rhombohedral Cs2O in R-3m / SevenNet-l3i5 (machine-learned potential) / energy of formation -0.99 eV per atom [lab value: formation enthalpy -345.9 kJ/mol (298 K, thermochemical tables)]
cubic ordered Cd0.75Hg0.25Te in Pm-3m / PET-OMat-S (machine-learned potential) / energy of formation -0.21 eV per atom
trigonal GeSi2C2Sn in P3m1 / DFT-r2SCAN / energy of formation 0.44 eV per atom
GaInAsSb in P3m1 / DFT-PBEsol / energy of formation -0.16 eV per atom
monoclinic ZnHg3Se2Te2 in Cm / PET-OMAD-S (machine-learned potential) / energy of formation -0.24 eV per atom
orthorhombic PtZrGe2 in Pmn21 / DFT-PBE / energy of formation -0.57 eV per atom
rhombohedral Ta2LiNaO6 in R3 / AM05 / energy of formation -2.69 eV per atom
NiRu in R-3m / WC / energy of formation 0.17 eV per atom
AuAg6 in R-3 / PET-OMat-S (machine-learned potential) / energy of formation -0.03 eV per atom
monoclinic AlSc2N3 in P21/m / PET-OMat-S (machine-learned potential) / energy of formation -1.66 eV per atom
tetragonal AuCl in I41/amd / DFT-PBEsol / energy of formation -0.19 eV per atom [lab value: formation enthalpy -0.182 eV/atom (298 K)]
monoclinic NiPtZr2 in P21/m / MACE-MPA-0 (machine-learned potential) / energy of formation -0.75 eV per atom
rhombohedral ordered ZnS0.6Se0.4 in R3m / DFT-PBEsol / energy of formation -0.75 eV per atom
YB2C2 in P4/mbm / TPSS / energy of formation -0.57 eV per atom
rhombohedral Hf2CO in R-3m / SevenNet-0 (machine-learned potential) / energy of formation -1.79 eV per atom
monoclinic NiMnCl2Br2 in C2/m, 2D sheet, 1L nanosheet / r2SCAN+rVV10 (remark: doubtful: it includes the strain energy of another functional's geometry) / energy of formation -1.21 eV per atom
trigonal Al2Ta7TiC6 in P3m1 / DFT-r2SCAN / energy of formation -0.73 eV per atom
alpha-AlLiO2 / PBE+D3(BJ) (remark: doubtful: it includes the strain energy of another functional's geometry) / energy of formation -2.85 eV per atom [lab value: AlLiO2 (P41212): formation enthalpy -1188 kJ/mol (298.15 K, isoperibol solution calorimetry)]
tetragonal WMoZr2Te16 in I422 / SCAN (remark: doubtful: it includes the strain energy of another functional's geometry) / energy of formation -0.32 eV per atom
orthorhombic ordered Zr0.5Ti0.5Si in Pmc21 / DFT (LDA) / energy of formation -0.90 eV per atom
monoclinic Al5Co2 in C2/m / DFT-PBE / energy of formation -0.29 eV per atom [lab value: Al5Co2 (P63/mmc): formation enthalpy -290 kJ/mol (experimental value quoted from de Boer et al.)]
trigonal Sc2Ge2S5 in P-3m1 / DFT (LDA) / energy of formation -1.27 eV per atom
MgZn5S4Te2 in P3m1 / SevenNet-l3i5 (machine-learned potential) / energy of formation -0.68 eV per atom
InGaP2 in Cm / PET-MAD-S 1.6 (machine-learned potential) / energy of formation -0.30 eV per atom